We ran DFT-r2SCAN on NdO$_{2}$H$_{2}$F (space group P2$_{1}$/m, No. 11) (remark: 4f levels left out) and found that its minimum vertical gap E$_{g}$,dir of the model's initial r²SCAN bands is 5.21 eV.

We ran DFT-r2SCAN on Ti$_{2}$Hg$_{3}$O$_{7}$ (space group Cmc2$_{1}$, No. 36) and found that its minimum vertical gap E$_{g}$,dir of the model's initial r²SCAN bands is 1.27 eV.

We ran DFT-r2SCAN on bismuth orthoniobate (BiNbO$_{4}$) (space group Pbcn, No. 60) and found that its minimum vertical gap E$_{g}$,dir of the model's initial r²SCAN bands is 2.93 eV. As measured, BiNbO4 (P-1) has a band gap of 3.36 eV (powder, diffuse reflectance).